Calculated properties

## Ti2TaAl5 (P4/mmm)
PBEsol results
lattice constant a: 3.908 Å
lattice constant c: 8.254 Å
density: 5.423 g/cm³
mean distance to the nearest neighbour: 2.763 Å

## B3 BeSe, biaxially strained by -2.25% in the (001) plane
rSCAN results
hole mass (harmonic mean over directions): 0.360 m_e
energy relative to the unstrained cell: 8.627 meV/atom
mean in-plane stress, positive in tension: -3.623 GPa

## BSb (F-43m)
PBEsol results
bulk modulus: 106 GPa

## hcp Mg, biaxially strained by +4.5% in the (10-10) plane
PET-OMAD-S (machine-learned potential) results
lowest optical phonon at the zone centre (negative if imaginary): 88.20 cm⁻¹

## cubic HgTe (F-43m)
SCAN results
formation energy: -0.17 eV per atom
measured: formation enthalpy -32.2 kJ/mol, or -0.167 eV/atom (cubic, 298 K)

## K2NiF4-type Ba2ZrO4
HSE06@PBE results
computed band gap: 4.95 eV

## BeCdSSe (P3m1)
PBEsol results
lowest optical phonon at the zone centre (negative if imaginary): 72.20 cm⁻¹

## CdI2-type PdTe2, under uniaxial strain of -1.5% in the [11-20] direction
PBEsol results
volume: 23.8 Å³ per atom
measured: unstrained PdTe2 (P-3m1): volume 23.90 Å³/atom (113 K, diffraction)